DFT results

| crystal | space group | method | remark | result | expt. |
|---|---|---|---|---|---|
| MnNbI₆ | Pnnm, orthorhombic | r²SCAN+U+rVV10 | the magnetic order is undecided | maximum local moment m_max 4.55 μB; volume magnetization μ_0M 0.16 T; magnetic energy difference ΔE = E_other − E_FM (lowest-energy other order) 0.0 meV per magnetic atom | - |
| CsFeH₃ | P6₃/mmc, hexagonal | r2SCAN | the magnetic order is undecided | maximum local moment m_max 2.09 μB; volume magnetization μ_0M 0.00 T; modulus of the electron spin polarization P(E_F) 0.0 %; magnetic energy difference ΔE = E_other − E_FM (lowest-energy other order) -2 meV per magnetic atom | - |
| Eu₄Bi₃ | I4̄3d, cubic | r²SCAN+rVV10 | the magnetic order is undecided | maximum local moment m_max 6.79 μB; volume magnetization μ_0M 1.34 T; modulus of the electron spin polarization P(E_F) 94 %; magnetic energy difference ΔE = E_other − E_FM (lowest-energy other order) 2 meV per magnetic atom | - |
| Rb₂CuCoCl₆ | P4/mmm, tetragonal | r²SCAN+U+rVV10 | - | maximum local moment m_max 2.65 μB; volume magnetization μ_0M 0.11 T; modulus of the electron spin polarization P(E_F) 58 %; magnetic energy difference ΔE = E_other − E_FM (lowest-energy other order) 25 meV per magnetic atom | - |
| GaCrReO₆ | P4₂nm, tetragonal | r²SCAN+rVV10 | - | maximum local moment m_max 2.33 μB; volume magnetization μ_0M 0.00 T; magnetic energy difference ΔE = E_other − E_FM (lowest-energy other order) -9 meV per magnetic atom | - |
| Cs₄Fe₄O₇F₂ | P3̄, trigonal | PBE | - | maximum local moment m_max 3.23 μB; volume magnetization μ_0M 0.00 T; magnetic energy difference ΔE = E_other − E_FM (lowest-energy other order) -645 meV per magnetic atom | - |
| Mg3V2O5 | C2/m | r2SCAN | - | maximum local moment m_max 2.12 μB; volume magnetization μ_0M 0.00 T; magnetic energy difference ΔE = E_other − E_FM (lowest-energy other order) -299.7 meV per magnetic atom | - |
| CaCu₃O₄ | Pm3̄n, cubic | r2SCAN | - | maximum local moment m_max 0.51 μB; volume magnetization μ_0M 0.00 T; magnetic energy difference ΔE = E_other − E_FM (lowest-energy other order) -45.6 meV per magnetic atom | - |
| WCl₃ | P6₃/mcm, hexagonal | r²SCAN+U | - | maximum local moment m_max 1.86 μB; volume magnetization μ_0M 0.00 T | - |
| YMn₂AsN | Cmcm, orthorhombic | r2SCAN | - | maximum local moment m_max 2.89 μB; volume magnetization μ_0M 0.00 T; modulus of the electron spin polarization P(E_F) 0.0 %; magnetic energy difference ΔE = E_other − E_FM (lowest-energy other order) -262 meV per magnetic atom | - |
| NaCrTe₂ | R3̄m, rhombohedral | PBE | - | maximum local moment m_max 3.06 μB; volume magnetization μ_0M 0.00 T; magnetic energy difference ΔE = E_other − E_FM (lowest-energy other order) 0.0 meV per magnetic atom | NaCrTe2 (P-3m1): saturation moment per atom 0.65 μB (single crystal, in a saturating field, 2 K, SQUID magnetometry) |
| V₂SiO₄ | Fd3̄m, cubic | r2SCAN | - | maximum local moment m_max 2.05 μB; volume magnetization μ_0M 0.00 T; magnetic energy difference ΔE = E_other − E_FM (lowest-energy other order) -448 meV per magnetic atom | - |
| Co2TiO4 | Cmmm | r²SCAN+U+rVV10 | - | maximum local moment m_max 2.59 μB; volume magnetization μ_0M 0.00 T; magnetic energy difference ΔE = E_other − E_FM (lowest-energy other order) -81 meV per magnetic atom | Co2TiO4 (alloy, Fd-3m): ordered moment 2.11 μB (for Co, 1.6 K, neutron powder diffraction) |
| TiTaCo₄Al₂ | R3̄m, rhombohedral | r2SCAN | - | maximum local moment m_max 1.03 μB; volume magnetization μ_0M 0.35 T; modulus of the electron spin polarization P(E_F) 100 %; magnetic energy difference ΔE = E_other − E_FM (lowest-energy other order) 45.9 meV per magnetic atom | - |
| Rb₂CrTe₂ | Ibam, orthorhombic | r2SCAN | - | maximum local moment m_max 3.72 μB; volume magnetization μ_0M 0.23 T; modulus of the electron spin polarization P(E_F) 100 %; magnetic energy difference ΔE = E_other − E_FM (lowest-energy other order) 8 meV per magnetic atom | - |
| rock-salt CoO | Fm-3m | PBE+U | - | maximum local moment m_max 2.55 μB; volume magnetization μ_0M 0.00 T; magnetic energy difference ΔE = E_other − E_FM (lowest-energy other order) -86 meV per magnetic atom | ordered moment 3.8 μB (NaCl type, for Co, extrapolated to 0 K) |